Calculations on Mn₃GaN (manganese gallium nitride) [Pm-3m] with r2SCAN yield a net magnetization of 0.7 μB per atom. With r2SCAN, we obtain for CsLiCrO₄ (lithium cesium chromate) [F-43m] a V/N of 19 Å^3/atom. With HSE06, we obtain for CaTiO3 [R-3] a V/N of 12 Å^3/atom. As measured, CaTiO3 (Pnma) has a volume of 11.18 Å³/atom (diffraction). With r2SCAN, we obtain for V₂HfBaO₈ [P-3m1] a net magnetization of 0.0 μB per atom.